Task: estimate the MS-PBEl result for MgZr3O (space group No. 221).
Answer: volume 18 Å³ per atom

Task: estimate the r2SCAN+rVV10 result for RuAu5 (space group No. 65).
Answer: volume 17 Å³ per atom

Task: estimate the DFT (PBEsol) result for YPd6Zn (space group No. 123).
Answer: volume 15 Å³ per atom

Task: estimate the DFT (r2SCAN) result for Mo3Rh (space group No. 71).
Answer: volume 15 Å³ per atom

Q: What does SCAN+rVV10 give for ordered Zr0.5Ti0.5S3 (space group No. 6)?
A: The volume is 20 Å³ per atom.

Task: estimate the DFT (r2SCAN) result for rock-salt NbC (space group No. 225).
Answer: volume 11 Å³ per atom
Experimentally, it has a volume of 11.16 Å³/atom (diffraction).

Task: estimate the rSCAN result for Ti2InN (space group R3m).
Answer: volume 14 Å³ per atom

Task: estimate the r2SCAN+SOC result for D019 Ni3Sn (+1.2% [1-100] uniaxial strain).
Answer: volume 13 Å³ per atom
As measured, unstrained Ni3Sn (P63/mmc) has a volume of 12.89 Å³/atom (diffraction).

Q: What does DFT (LDA) give for In2GaBSb4 (space group No. 25)?
A: The volume is 27 Å³ per atom.

Task: estimate the PET-OMat-S (machine-learned potential) result for Au3Al (space group No. 71).
Answer: volume 17 Å³ per atom

Task: estimate the TM result for Al4PAsSb2 (space group No. 38).
Answer: volume 25 Å³ per atom

Task: estimate the hybrid DFT (HSE06) result for VGe2 (space group No. 70).
Answer: volume 14 Å³ per atom

Q: What does HISS give for TiAg2 (space group P6/mmm)?
A: The volume is 17 Å³ per atom.

Q: What does DFT (PBEsol) give for Ti2AgPdGa2 (space group No. 187) (at a pressure of 12 GPa)?
A: The volume is 14 Å³ per atom.

Q: What does r2SCAN-L give for Sc2S (space group P4/nmm)?
A: The volume is 20 Å³ per atom.

Task: estimate the hybrid DFT (HSE06) result for CaAg5 (space group No. 216).
Answer: volume 21 Å³ per atom

Task: estimate the r2SCAN+rVV10 result for FeCr2S4 (space group No. 12) (at a pressure of 12 GPa).
Answer: volume 12 Å³ per atom
Experiment gives FeCr2S4 (Fd-3m) at ambient pressure a volume of 17.83 Å³/atom (diffraction).

Q: What does PET-OMat-S (machine-learned potential) give for Zn2CdSe3 (space group No. 24)?
A: The volume is 23 Å³ per atom.

Task: estimate the PET-OMat-S (machine-learned potential) result for Ca2AgPtIn4 (space group No. 38).
Answer: volume 24 Å³ per atom

Q: What does DFT (r2SCAN) give for stannite Cu2HgSnSe4 (space group I-42m)?
A: The volume is 25 Å³ per atom.
In experiments on it, the volume is 24.25 Å³/atom (diffraction).

Q: What does hybrid DFT (HSE06) give for PtNiCuAl3 (space group P4mm)?
A: The volume is 13 Å³ per atom.

Task: estimate the DFT (LDA) result for Sr2PbSe3 (space group P-3m1).
Answer: volume 29 Å³ per atom

Task: estimate the SOGGA result for Fr2Li3I2Br3 (space group No. 12).
Answer: volume 33 Å³ per atom

Q: What does DFT (r2SCAN) give for NaSe (space group No. 2)?
A: The volume is 28 Å³ per atom.

Q: What does r2SCAN+rVV10 give for Al4NP3 (space group Amm2)?
A: The volume is 18 Å³ per atom.

Task: estimate the DFT (PBEsol) result for CsBeAs (space group No. 187).
Answer: volume 25 Å³ per atom

Task: estimate the hybrid DFT (HSE06) result for rhombohedral LaFeO3 (space group R-3c).
Answer: volume 12 Å³ per atom
In the lab, LaFeO3 (Pnma) shows a volume of 12.10 Å³/atom (50 K, diffraction).

Task: estimate the hybrid DFT (HSE06) result for Co4Al3Ge (space group No. 123) (remark: doubtful).
Answer: volume 12 Å³ per atom

Q: What does hybrid DFT (HSE06) give for Sr2Cu2InSi (space group P4mm)?
A: The volume is 24 Å³ per atom.

Task: estimate the N12 result for AuInPd2 (space group No. 123).
Answer: volume 17 Å³ per atom

Task: estimate the rSCAN result for RbSrBi (space group No. 129).
Answer: volume 49 Å³ per atom

Task: estimate the DFT (r2SCAN) result for NaN3 (space group No. 140).
Answer: volume 12 Å³ per atom